HfZn<sub>2</sub>Al(111) surface (P4/mmm) was studied in PBEsol, where its work function φ equals 4.22 eV.
Within r2SCAN+U, TaVO4 (P42) (temperature: 300) is found to have a four-phonon contribution to the total scattering rate of heat-carrying phonons at 300 K (BTE, r2SCAN+U) of 5.4 % and a r2SCAN+U BTE phonon MFP at 50% thermal conductivity accumulation at 300 K of 69.3 nm.
CrVO<sub>2</sub>(OH)<sub>2</sub> (Pmn2<sub>1</sub>) was studied in r2SCAN+rVV10, where its density ρ equals 4.22 g/cc, its signed distance to the hull of all other phases (positive above) equals 10 meV per atom and its atomisation energy per atom equals 5.13 eV/atom.
ErInO<sub>3</sub> (R3c) was studied in HSE06 (remark: 4f levels left out), where its calculated bandgap energy equals 4.16 eV.
Sc<sub>3</sub>Ru<sub>3</sub>RhSn (R-3m) was studied in r2SCAN, where its magnetic moment per atom equals 0.00 μB/atom.
Within r2SCAN, Cs<sub>3</sub>Li<sub>2</sub>ScF<sub>8</sub> (P-3m1) (remark: without LO-TO splitting) is found to have a top zone-centre optical mode of 609 cm-1.
MgHf<sub>3</sub>B<sub>4</sub>C<sub>2</sub> (R-3m) was studied in phonons alone in PBEsol, at 300 K, where its 300 K mean free path of conduction electrons equals 14.3 nm.
Within r2SCAN, AgBiP<sub>2</sub>Se<sub>6</sub> (R3) is found to have a calculated lowest direct bandgap of 1.91 eV. In the lab, AgBiP2Se6 (R-3) shows a smallest direct gap of 1.67 eV (20 K, micro-thermoreflectance).
Within r2SCAN, AlTi<sub>4</sub>Si<sub>2</sub>N<sub>8</sub> (R3m) is found to have a density ρ of 4.29 g/cc, an atomisation energy per atom of 6.25 eV/atom and a DOS(E<sub>F</sub>) of 0.212 per eV per atom.
TaW<sub>2</sub>B<sub>3</sub> (Cmcm) was studied in r2SCAN+D4, with independent particles, where its optical constant k of the film at 248 nm equals 2.36 and its Re(ñ) of the film at 248 nm equals 2.80.
sulvanite-type copper tantalum telluride (temperature: 300, bands: hse06, carriers: electrons, doping: 19) was studied in AMSET without the carriers' screening of phonons (r2SCAN's bands fitted to HSE06's, with spin-orbit coupling), where its polar optical phonon (POP) fraction of intrinsic electron scattering at 300 K equals 73 %, its 1/τ<sub>POP</sub> (electrons, pure crystal, 300 K) equals 11.3 per ps and its AMSET-predicted Seebeck coefficient α at 300 K for 10¹⁹ cm⁻³ electron doping equals -465 uV/K.
Within Boltzmann equation in PET-MAD, on a structure that the potential relaxed and DFT didn't, NaGa<sub>3</sub>SnP<sub>4</sub> (P3m1) (temperature: 300) is found to have a relative coherence contribution to the lattice thermal conductivity at 300 K (BTE, machine-learned potential) of 0.82 %, a fraction of the scattering of heat-carrying phonons arising from four-phonon (4ph) processes at 300 K in a Boltzmann transport calculation with a machine learning interatomic potential (MLIP) of 13.9 %, a phonon MFP at 50% of cumulative κ<sub>L</sub> at 300 K from the Boltzmann transport equation with an MLIP of 44.3 nm, a phonon thermal conductivity along a at 300 K from the BTE with MLIP force constants of 12.08 W/mK, a MLIP-BTE κ<sub>l</sub> ∥ b at 300 K of 12.08 W/mK and a lattice thermal conductivity κ<sub>L</sub> in the c direction at 300 K from the phonon BTE with a machine learning interatomic potential of 1.86 W/mK.
Within r2SCAN, wurtzite-stannite Ag<sub>2</sub>HgSnS<sub>4</sub> is found to have a λ (r2SCAN, 0.1 holes/atom) of 0.43, an ω<sub>log</sub> (r2SCAN, 0.1 holes/atom) of 6.8 meV, a r2SCAN superconducting transition temperature from anisotropic theory with 0.1 holes per atom of 0.4 K and a superconducting critical temperature T<sub>c</sub> at a hole concentration of 0.1 per atom in r2SCAN of 0.3 K.
NdCrB<sub>4</sub> (Pbam) was studied in PBEsol, where its K<sub>0</sub> equals 211 GPa.
Within phonons alone in r2SCAN, at 300 K, ScZrPd<sub>6</sub> (Fm-3m) (spin-orbit: if heavy) is found to have an intrinsic (phonon-limited) resistivity ρ<sub>e</sub>-ph at T = 300 K (r²SCAN plus SOC correction, if any) of 5.59 μΩ-cm and a conduction-electron mean free path at 300 K calculated with r2SCAN plus any correction for spin-orbit interaction of 45.3 nm.
Within an independent-particle absorption spectrum (r2SCAN+U, shifted to HSE06's gap), dimolybdenum pentoxide (Mo<sub>2</sub>O<sub>5</sub>) (C2/c) (gap: HSE06, wavelength: 193, thickness: 500) is found to have a calculated absorption onset offset E<sub>onset</sub> − E<sub>g</sub> of 0.13 eV, an index of refraction at 193 nm of 1.71 and a birefringence value (Δn) at λ = 193 nm of 0.353.